Calculated properties

We ran DFT-LDA on InScN2 (space group I-42d) and found that its calculated Eg (direct) is 2.436 eV. We ran PET-OMat-S (machine-learned potential) on Mn2PdNiSb2 (space group P-62m) (remark: without LO-TO splitting) and found that its highest-frequency Γ mode without LO–TO splitting is 223 cm-1. We ran PET-OMat-S+D3(BJ) (machine-learned potential) on pyrochlore bismuth ruthenate (under biaxial strain of -0.5% in the (001) plane) and found that its atomic volume is 12.4 A^3/atom. We ran DFT (r2SCAN) on Rb6ClBr5 (space group C2/m) (under biaxial strain of -1% in the (100) plane) and found that its a-axis length is 11.68 Å, its unit-cell parameter b is 8.115 Å, its lattice parameter c is 9.063 Å, its calculated density is 3.863 g/cm^3, its mean nearest-neighbor separation is 3.487 Å and its shortest Rb–X distance (X in the first shell) is 3.461 Å. When PtNi3Al4 (space group P4/mmm) (uniaxially strained by -3% along [110]) is calculated with DFT (PBEsol), the a-axis length is 2.834 Å, the lattice parameter c is 12.23 Å, the calculated density is 8.097 g/cm^3, the mean nearest-neighbor separation is 2.484 Å, the shortest Al–X distance (X in the first shell) is 2.459 Å and the distance from Al to its farthest first-shell neighbor is 2.913 Å. When Mn3Co2Ni (space group P4/mmm) is calculated with DFT (PBEsol), the net magnetization is 2.10 μ_B/atom. We ran PET-OMat-S (machine-learned potential) on TaMoB4 (space group P-6m2) and found that its atomic volume is 9.5 A^3/atom. We ran DFT (PBE) on Cu2GeO2 (space group C2/c) (remark: doubtful: it includes the strain energy of another functional's geometry) and found that its formation energy is -0.64 eV atom⁻¹. When Hf2ZrSnO8 (space group Cmmm) is calculated with DFT (PBE), the a-axis length is 6.869 Å, the unit-cell parameter b is 6.899 Å, the lattice parameter c is 6.479 Å, the calculated density is 7.517 g/cm^3, the mean nearest-neighbor separation is 2.097 Å and the shortest Zr–X distance (X in the first shell) is 2.113 Å. We ran DFT (PBE) on cubic cesium lead bromide and found that its hole effective mass (harmonic mean over directions) is 0.176 m₀. Measurements on CsPbBr3 (Pnma) find a hole mass of 0.24 m_e (single crystal, angle-resolved photoelectron spectroscopy). When InGaO3 (space group R-3) (-2.4% uniaxial strain along [1-100]) is calculated with PET-OMat-S (machine-learned potential), the E_strain is 4.469 meV per atom and the σ (uniaxial, tension positive) is -5.072 GPa. We ran SevenNet-l3i5+D3(BJ) (machine-learned potential) on GaAl2Sb3 (space group Cc) and found that its formation energy is -0.09 eV atom⁻¹. We ran PET-OMat-S (machine-learned potential) on Cd2ZnS3 (space group I-4m2) (under biaxial strain of +1.5% in the (001) plane) and found that its atomic volume is 24.3 A^3/atom. We ran PET-OMAD-S (machine-learned potential) on ZrMoN2 (space group P-6m2) (uniaxially strained by -0.5% along [1-100]) and found that its E_strain is 0.257 meV per atom and its σ (uniaxial, tension positive) is -1.508 GPa. We ran rev-vdW-DF2 on HfTiN2 (space group P4/mmm) and found that its calculated Eg is 0.00 eV. When Ni3Ga2VO8 (space group R-3m) is calculated with PBE+U, the net magnetization is 0.50 μ_B/atom. When Zn3S2Te (space group I-4m2) is calculated with r2SCAN+D3(BJ) (remark: doubtful), the hole effective mass (harmonic mean over directions) is 0.327 m₀. When CdPtSe2 (space group P-3m1) is calculated with DFT (PBE), the atomic volume is 25.9 A^3/atom. When ilmenite-type LiNbO3 (space group R-3) (+2.4% biaxial strain in the (0001) plane, other dimensions held) is calculated with PET-OMat-S (machine-learned potential), the E_strain is 11.57 meV per atom and the average of the two in-plane principal stresses (tension taken as positive) is 6.362 GPa. When SrPb3 (space group Pm-3m) (under biaxial strain of +2% in the (111) plane) is calculated with DFT (PBEsol), the atomic volume is 30.9 A^3/atom. Experiment gives unstrained SrPb3 (P4/mmm) a volume of 30.84 Å³/atom (diffraction). When GeSi3C3Sn (space group P3m1) (uniaxially strained by +1% along [1-100]) is calculated with GFN1-xTB (tight binding), the calculated Eg is 0.00 eV. We ran Stillinger-Weber (force field) on Hg3SSe2 (space group I-4m2) and found that its atomic volume is 27.1 A^3/atom. We ran LDA (VWN) on a sheet of WMoTe4 and found that its calculated Eg is 0.00 eV. When Ge5SiN8 (space group Pm) (+2.25% uniaxial strain along [010], other dimensions held) is calculated with DFT (PBE), the σ (uniaxial, tension positive) is 8.556 GPa.